DFT results

LDA run on ScIn2GaO6 (R3, #146), biaxially strained by -1.2% in the (0001) plane finished: theoretical electronic band gap = 2.53 eV
GGA-PBE run on ordered AlAs0.75Sb0.25 (Pmm2, #25), biaxially strained by -0.8% in the (100) plane finished: lattice parameter a = 4.163 Å, length of lattice vector b = 8.229 Å, length of lattice vector c = 5.796 Å, ρ = 3.801 g/cm3, average distance from each atom to its closest neighbor = 2.498 Å, minimum distance from Sb to its nearest neighbors = 2.632 Å
GFN1-xTB (tight binding) run on In2AlP3 (P-3m1, #164), P-3m1 configuration, 17% heteroatomic pairs finished: V/N = 19.1 A^3/atom
r²SCAN+D3(BJ) run on zinc-blende GaAs (F-43m), +6.75% shear strain between [110] and [001] finished: total energy per atom referenced to zero strain = 19.46 meV per atom, tangential stress = 4.093 GPa
GGA-PBEsol run on ordered Ga0.75Al0.25P (Cm, #8), biaxially strained by -2% in the (010) plane finished: electron effective mass m* = 0.37 m_e
GGA-PBEsol run on Ge3Si (R-3m) (remark: doubtful: the gap is so narrow that the bands may be inverted) finished: directionally averaged hole effective mass (harmonic mean) = 0.052 m_e
PET-OMat-S (machine-learned potential) run on Sr4Ti3O10 (I4/mmm), +1.6% uniaxial strain along [100] finished: total energy per atom referenced to zero strain = 2.213 meV per atom, axial stress under uniaxial loading (tensile positive) = 3.384 GPa
LDA run on Ti4V3MoN4 (Pmm2, #25) finished: DOS near EF (about ±0.4 eV) = 0.685 states/eV per atom
r²SCAN run on ThAu2 (P6/mmm), at 1.5 GPa finished: relative volume change = -1.304 %
HSE06@PBE run on vacancy-ordered double perovskite Cs2TeCl6 finished: theoretical electronic band gap = 3.39 eV; vs experiment: optical gap 2.51 eV (powder, optical absorption edge)
LDA run on WNbP2Cl2 (P-6m2, #187), keeping the WCrP2Cl2 lattice finished: theoretical electronic band gap = 0.00 eV
PET-MAD-S 1.6 (machine-learned potential) run on SrCdSi3 (I4mm, #107) (remark: without LO-TO splitting) finished: top zone-centre optical mode = 338 cm-1